When BaPtIn (P4/nmm) is calculated with DFT (r2SCAN), the energy of formation is -0.76 eV per atom.
When CsTaNbS₄ (Pmm2) is calculated with DFT (r2SCAN), the energy of formation is -1.44 eV per atom.
When Cs₂Nb₂O₅S (P1̄) is calculated with r²SCAN+rVV10, the energy of formation is -2.54 eV per atom.
We ran BEEF-vdW on Li₄Ca₃O₅ (R3̄m) and found that its energy of formation is -2.46 eV per atom.
When CsCu4Se3 (P4/mmm) is calculated with DFT (PBE), the energy of formation is -0.36 eV per atom.
We ran DFT (PBE) on CsTi₂SeS₃ (R3̄m) and found that its energy of formation is -1.40 eV per atom.
We ran DFT (r2SCAN) on UAl₄ (Cmmm) and found that its energy of formation is -0.19 eV per atom. Experiment gives UAl4 (Imma) a formation enthalpy of -31 kcal/mol (298 K).
We ran DFT (r2SCAN) on Nd4O4Se3 (Amm2) and found that its energy of formation is -3.02 eV per atom.
When NdCuOSe (P4/nmm) is calculated with DFT (r2SCAN), the energy of formation is -2.14 eV per atom.
When NaBaAl₄O₆N (P31c) is calculated with DFT (r2SCAN), the energy of formation is -2.90 eV per atom.
We ran DFT (r2SCAN) on perovskite-type LaRh₃B and found that its energy of formation is -0.73 eV per atom.
When BiCdO₂Cl (R3̄m) is calculated with r²SCAN+rVV10, the energy of formation is -1.25 eV per atom.
When ZnAl (P4/nmm) is calculated with DFT (r2SCAN), the energy of formation is 0.02 eV per atom.
When ordered In₀.₅Al₀.₅F₃ (R3̄) is calculated with DFT (r2SCAN), the energy of formation is -3.34 eV per atom.
When YTeBr (Cmcm) is calculated with r²SCAN+D4, the energy of formation is -1.87 eV per atom.
We ran r²SCAN+rVV10 on Na₂Sn₂Se₃ (P3̄m1) and found that its energy of formation is -0.66 eV per atom.
We ran DFT (r2SCAN) on ScNi (Pm3̄m) and found that its energy of formation is -0.47 eV per atom. In the lab, it shows a formation enthalpy of -89.4 kJ/mol (powder, direct synthesis calorimetry).
We ran DFT (r2SCAN) on AcRuGa2 (P21/m) and found that its energy of formation is -0.54 eV per atom.
When Ba₂HfTiO₆ (Fm3̄m) is calculated with DFT (r2SCAN), the energy of formation is -3.53 eV per atom.
We ran DFT (PBE) on cubic inverse perovskite Ca₃SiO and found that its energy of formation is -1.47 eV per atom.
When Rh₉Te₂ (P3̄) (no spin) is calculated with DFT (r2SCAN), the energy of formation is 0.04 eV per atom.
We ran DFT (r2SCAN) on CaMg (Pm3̄m) and found that its energy of formation is -0.08 eV per atom.
When Si(SeO₃)₂ (Pa3̄) is calculated with DFT (r2SCAN), the energy of formation is -1.46 eV per atom.
When NiThN₂ (P4̄2₁m) is calculated with DFT (r2SCAN), the energy of formation is -1.07 eV per atom.
We ran vdW-DF-cx on CaGeCl4 (P2/c) and found that its energy of formation is -1.73 eV per atom.
We ran DFT (r2SCAN) on BaTa₂O₃(AsO₄)₂ (R3̄m) and found that its energy of formation is -2.44 eV per atom.
When CdSeO4 (I41/a) is calculated with DFT (r2SCAN), the energy of formation is -0.98 eV per atom. Experiment gives CdSeO4 (phase not stated) a formation enthalpy of -151.3 kcal/mol, or -1.094 eV/atom (298 K).
We ran DFT (r2SCAN) on LiVO₂(OH)₂ (Fdd2) and found that its energy of formation is -1.90 eV per atom.
We ran r²SCAN+rVV10 on TaAs₂ (C2/m) and found that its energy of formation is -0.57 eV per atom.
When B3 BeSe is calculated with hybrid DFT (HSE06), the energy of formation is -0.94 eV per atom.
We ran r²SCAN+rVV10 on LiTh₄Sb₂Te₃ (P3̄m1) and found that its energy of formation is -1.19 eV per atom.
We ran DFT (PBE) on LaPtGe (I4₁md) and found that its energy of formation is -1.09 eV per atom.